DFT results

Ni₂InSn in Fm-3m, cubic by DFT (PBE) => unit cell dimension a 6.341 Å, calculated density 9.140 g/cm³, average nearest-neighbor distance 2.746 Å, minimum atomic pair distance r_min 2.746 Å
HAlO₂, two-dimensional (2D) nanosheet by DFT (PBEsol) => unit cell dimension a 2.890 Å, unit-cell parameter b 3.674 Å, thickness t measured between outermost atomic centres 5.276 Å
Nb3AsP2 in C2 by DFT (PBE) => unit cell dimension a 4.793 Å, unit-cell parameter b 11.52 Å, cell length c 7.555 Å, conventional unit-cell parameter β 108.0 degrees
AgAl in P-6m2, hexagonal by DFT (PBE) => unit cell dimension a 2.965 Å, cell length c 4.441 Å
InAl₄P₃As₂ in Cm, monoclinic by r2SCAN meta-GGA => unit cell dimension a 6.904 Å, unit-cell parameter b 3.986 Å, cell length c 16.45 Å
MgAg₂ in Cmcm, orthorhombic by DFT (PBEsol) => unit cell dimension a 8.803 Å, unit-cell parameter b 4.926 Å, cell length c 4.766 Å, calculated density 7.714 g/cm³, average nearest-neighbor distance 2.814 Å, minimum atomic pair distance r_min 2.814 Å
beta-YPS in C2/m, monoclinic by DFT (PBE) => unit cell dimension a 6.909 Å, unit-cell parameter b 9.055 Å, cell length c 4.775 Å, calculated density 3.932 g/cm³, average nearest-neighbor distance 1.753 Å, conventional unit-cell parameter β 102.0 degrees [observed: a = 6.873, b = 8.97, c = 4.718 Å (298 K, on the paper's own axes), density = 4.05 g/cm³ (keiviite, monoclinic, thortveitite group)]
1T-NbS2 in P-3m1 by r²SCAN+D3(BJ) => unit cell dimension a 3.371 Å, cell length c 5.892 Å, calculated density 4.496 g/cm³, average nearest-neighbor distance 2.473 Å, average distance from Nb to its 6 nearest neighbors 2.473 Å [observed: NbS2 (P-3m1): a = 3.42, c = 5.938 Å (film, 293 K, synchrotron powder XRD); NbS2 (phase not stated): density = 4.4 g/cm³]
Bi2O2Se in I4/mmm by r2SCAN meta-GGA => unit cell dimension a 3.896 Å, cell length c 12.29 Å [observed: a = 3.891, c = 12.213 Å (diffraction)]
LiRh₂Si₂ in P4/mbm, tetragonal, indium substitutional on silicon, site fraction 1/12 by r2SCAN meta-GGA => unit cell dimension a 7.038 Å, cell length c 2.767 Å, ⟨dNN⟩ (dopant site, 11-fold coordination) 2.711 Å, relative change in mean atomic volume 2.489 %
L12 cerium trialuminide by r2SCAN meta-GGA => unit cell dimension a 4.321 Å, calculated density 4.550 g/cm³, average nearest-neighbor distance 3.055 Å, minimum atomic pair distance r_min 3.055 Å [observed: CeAl3 (P63/mmc): density = 4.297 g/cm³ (X-ray density)]
SnSSe in P6₃mc, hexagonal by r²SCAN+D3(BJ) => unit cell dimension a 3.743 Å, cell length c 12.13 Å, calculated density 5.181 g/cm³, average nearest-neighbor distance 2.628 Å, mean interlayer spacing ⟨d⟩ 6.067 Å
TaSe2, sheet by DFT (PBEsol) => unit cell dimension a 3.423 Å, average nearest-neighbor distance 2.587 Å, thickness t measured between outermost atomic centres 3.339 Å, average distance from Ta to its 6 nearest neighbors 2.587 Å
YHfC₄ in Pmmm, orthorhombic, calcium substitutional on yttrium, dopant: Ca, 25% by DFT (PBEsol) => unit cell dimension a 2.718 Å, unit-cell parameter b 3.631 Å, cell length c 6.166 Å, ⟨dNN⟩ (dopant site, 14-fold coordination) 2.790 Å, relative change in mean atomic volume 0.538 %
ZrNbN₂ in Pmma, orthorhombic, oxygen substitutional on nitrogen (next to 2 Nb and 4 Zr), dopant: O, 6.25% by DFT (PBEsol) => unit cell dimension a 5.492 Å, unit-cell parameter b 3.050 Å, cell length c 5.292 Å, ⟨dNN⟩ (dopant site, 6-fold coordination) 2.270 Å, relative change in mean atomic volume 0.092 %
SrPd2AsP in I4mm by r2SCAN meta-GGA => unit cell dimension a 4.313 Å, cell length c 10.09 Å
AlB2-type NbB2 in P6/mmm, Ta substituting for Nb, under +1.2% of biaxial strain in the (0001) plane, 1 in 8 by DFT (PBEsol) => unit cell dimension a 3.133 Å, cell length c 3.256 Å, ⟨dNN⟩ (dopant site, 12-fold coordination) 2.430 Å, relative change in mean atomic volume -0.032 %
TiVO₄ in Pc, monoclinic by DFT (PBE) => unit cell dimension a 5.493 Å, unit-cell parameter b 4.607 Å, cell length c 5.454 Å, calculated density 4.323 g/cm³, average nearest-neighbor distance 1.845 Å, conventional unit-cell parameter β 115.0 degrees
HfZr2Ni3Al3 in Amm2 by DFT (PBE) => unit cell dimension a 3.511 Å, unit-cell parameter b 11.88 Å, cell length c 6.891 Å, calculated density 7.143 g/cm³, average nearest-neighbor distance 2.579 Å, minimum atomic pair distance r_min 2.448 Å
TaWS₄, two-dimensional (2D) nanosheet by DFT (PBEsol) => unit cell dimension a 3.233 Å, unit-cell parameter b 5.610 Å, average nearest-neighbor distance 2.415 Å, thickness t measured between outermost atomic centres 3.123 Å, average distance from W to its 6 nearest neighbors 2.412 Å
δ′-niobium(III) nitride by r2SCAN meta-GGA => unit cell dimension a 2.969 Å, cell length c 5.584 Å [observed: a = 2.968, c = 5.548 Å (hexagonal)]
WMo3Te8 in Pmm2 by rVV10 => unit cell dimension a 3.599 Å, unit-cell parameter b 14.24 Å, cell length c 6.233 Å
Ni3CuAl4 in P4/mmm, Li substituting for Ni (site 2 of 3), 1 in 12 by DFT (PBEsol) => unit cell dimension a 4.082 Å, cell length c 5.809 Å, ⟨dNN⟩ (dopant site, 8-fold coordination) 2.575 Å, relative change in mean atomic volume 0.930 %
Pb2SSe in R-3m, under +1.5% of biaxial strain in the (0001) plane ({111} on the underlying cubic axes) by DFT (PBEsol) => unit cell dimension a 4.308 Å
Y₃TlZnP₄ in P-43m, cubic by DFT (PBE) => unit cell dimension a 6.488 Å
BiSb₃Se₃Te₃ in Cm, monoclinic by r²SCAN+D3(BJ) => unit cell dimension a 20.33 Å, unit-cell parameter b 4.175 Å, cell length c 7.222 Å, calculated density 6.528 g/cm³, average nearest-neighbor distance 2.891 Å, conventional unit-cell parameter β 97.69 degrees
Sn₂CGe in P3m1, trigonal by DFT (PBE) => unit cell dimension a 3.946 Å, cell length c 6.704 Å, calculated density 5.916 g/cm³, average nearest-neighbor distance 2.345 Å, minimum atomic pair distance r_min 2.227 Å
epsilon-Cu₃Sn in Pmmn, orthorhombic, bismuth substitutional on tin, dopant: Bi, 12.5% by r2SCAN meta-GGA => unit cell dimension a 4.287 Å, unit-cell parameter b 5.511 Å, cell length c 4.838 Å, ⟨dNN⟩ (dopant site, 12-fold coordination) 2.837 Å, relative change in mean atomic volume 1.574 %
TiCuAl₃ in P3m1, trigonal by DFT (PBEsol) => unit cell dimension a 4.164 Å, cell length c 5.425 Å, calculated density 3.921 g/cm³, average nearest-neighbor distance 2.568 Å, minimum atomic pair distance r_min 2.423 Å
wurtzite zinc telluride by DFT (PBEsol) => unit cell dimension a 4.271 Å, cell length c 7.026 Å [observed: a = 4.31, c = 7.09 Å (wurtzite, 298 K)]
Ba₂SrSn₃O₉ in P-3m1, trigonal by r2SCAN meta-GGA => unit cell dimension a 5.819 Å, cell length c 7.119 Å
In₄AlP₄Sb in Cm, monoclinic by DFT (PBE) => unit cell dimension a 22.06 Å, unit-cell parameter b 4.229 Å, cell length c 5.991 Å, calculated density 4.511 g/cm³, average nearest-neighbor distance 2.536 Å, conventional unit-cell parameter β 105.4 degrees